Calculated properties

DFT (r2SCAN) gives YTh3N4 (Pm-3m) a volume of 17 Å3/atom.
GW (G₀W₀@PBE) predicts that GaAlO3 (Cm) has a calculated electronic band gap of 5.2 eV. Experiment gives GaAlO3 (alloy, R-3c) a band gap of 6.45 eV (film, XPS energy-loss onset).
DFT (r2SCAN) gives a thin (110)-oriented layer of tantalum monocarbide (approximately 8 Å thick) an E_vac − E_F of 4.2 eV.
DFT (r2SCAN) gives PdNi (R-3m) a density of electronic states g(E) within roughly 0.4 eV on either side of the Fermi level of 0.746 states/eV per atom, a spin polarization near E_F of -57.89 % and a maximum spin magnetic moment on a single atom of 1.013 Bohr magnetons.
DFT (LDA) gives neutral Si_Pd (11-fold site) in TiPtPd2Si4 (Pm) (32-atom supercell) an avg. 1NN radial relaxation around the defect (+ outward, − inward) of -0.002 Å and a largest displacement magnitude among host-lattice atoms of 0.210 Å.
DFT (r2SCAN) gives Al substituting for Ni in B20 NiSi (P213) (12.5% Al) a density of electronic states g(E) within roughly 0.4 eV on either side of the Fermi level of 0.400 states/eV per atom.
HSE06@PBE gives the (001) surface of rock-salt NaBr (Fm-3m) (11.9 Å film) a VBM depth below vacuum of 7.2 eV.
DFT (r2SCAN) gives TiGeO4 (Cmmm) a volume of 10 Å3/atom.
rev-vdW-DF2 gives an atomically thin sheet of lead(II) bromide (P6_3mc) (layer count 1) a VBM depth below vacuum of 7.2 eV.
DFT (PBE) predicts that Sn substituting for Al in PtCuAl4 (I422) (1 in 16) (remark: doubtful: it includes the strain energy of another functional's geometry) has a substitutional energy of 0.6 eV.
DFT (PBEsol) gives the (001) carbon surface (Ia-3) (H-passivated thin film, t = 6.7 Å) a z_max − z_min of the non-H nuclei in the slab of 5.188 Å and a shortest distance between non-H atoms of 1.448 Å.
DFT (LDA) gives zinc germanium nitride (P2_1/c) a calculated electronic band gap of 1.8 eV. Measurements on ZnGeN2 (Pna21) find a band gap of 3.2 eV.
r²SCAN+rVV10 predicts that a sheet of GeBi2Te4 (R-3m) (1 layer) has a CBM depth below vacuum of 4.1 eV.
DFT (PBEsol) predicts that neutral Al_N in Ti2AlN (P6_3/mmc) (vs. pure elements, 32 atoms/cell) has a defect formation energy of 8.9 eV.
SevenNet-l3i5+D3(BJ) (machine-learned potential) gives RbAlHf2SO5 (Pmmm) a bulk modulus B_0 of 131 GPa.
DFT (LDA) gives Ti_Lu in LuPd3 (Pm-3m) (25% Ti doping) (remark: doubtful) a density of electronic states g(E) within roughly 0.4 eV on either side of the Fermi level of 0.428 states/eV per atom.
DFT (PBEsol) predicts that alpha-sodium disulfide has a calculated smallest valence-to-conduction band gap at the same k-point of 1.675 eV.
DFT (PBEsol) predicts that YScTaNbO8 (P2) has an enthalpy of formation of -3.2 eV per atom.
DFT (PBE) gives rutile manganese difluoride (P4_2/mnm) a maximum spin magnetic moment on a single atom of 4.545 Bohr magnetons. Measurements on it find an ordered moment of 5 μB (rutile, for Mn).
DFT (r2SCAN) gives BaBiO2Cl (Cmcm) a volume of 22 Å3/atom.
MACE-MPA-0 (machine-learned potential) gives a neutral Te vacancy (site 3 of 5) in Mo4S3Te5 (Cm) (24-atom cell, from the pure elements) (remark: doubtful: it includes the strain energy of another functional's geometry) a defect formation energy of 2.1 eV.
HSE06@PBE gives the (11-20) surface of Al2O3 (R3m) (9.1 Å film) a VBM depth below vacuum of 8.0 eV.
revTPSS predicts that the (110) LiSi2N3 surface (Cmc2_1) (4.6 Å thick) has a CBM depth below vacuum of 1.8 eV.
HSEsol predicts that the (001) rock-salt lithium chloride surface (10.1 Å thick) has a CBM depth below vacuum of 1.0 eV.
DFT (PBE) gives the (001) surface of MgTa2O6 (P42/mnm) (13.8 Å film) a VBM depth below vacuum of 7.3 eV.
DFT (PBEsol) gives the (100) surface of Si3C2Ge (I-4m2) (8.2 Å film) a mean nearest-neighbour distance of 1.951 Å, a slab thickness between the outermost nuclei of 8.081 Å and a shortest interatomic distance of 1.808 Å.
rev-vdW-DF2 predicts that an atomically thin sheet of CdI2-type ferrous bromide (P-3m1) (N = 3 layers) has a density of electronic states g(E) within roughly 0.2 eV on either side of the Fermi level of 0.954 states/eV per atom, a spin polarization near E_F of -100 % and a maximum spin magnetic moment on a single atom of 3.452 Bohr magnetons.
rVV10 gives Sb_Se (site 1 of 6) in PdTaNbSe6 (Cm) (1 out of 30) a length of lattice vector a of 12.65 Å, a lattice parameter b of 3.422 Å, a cell parameter along the c axis of 10.70 Å, an avg. dopant–NN distance (3 neighbors) of 2.945 Å and a ΔV/V (per-atom volumes) of 0.393 %.
DFT (PBEsol) gives the (11-20) GaAlSb2 surface (R3m) (10.9 Å thick) a CBM depth below vacuum of 4.2 eV.
PBE+D3(BJ) gives an atomically thin sheet of 1T'-molybdenum ditelluride (layer count 1) an enthalpy of formation of -0.1 eV per atom.
DFT (LDA) predicts that the (11-20) CdHgSTe surface (R3m) (4.4 Å thick) has a calculated electronic band gap of 1.8 eV.
DFT (PBE) predicts that cobalt (Fm-3m) has a net magnetic moment μ of 1.6 Bohr magnetons per atom. As measured, it has a saturation moment per atom of 1.7 μB (fcc, bulk phase value).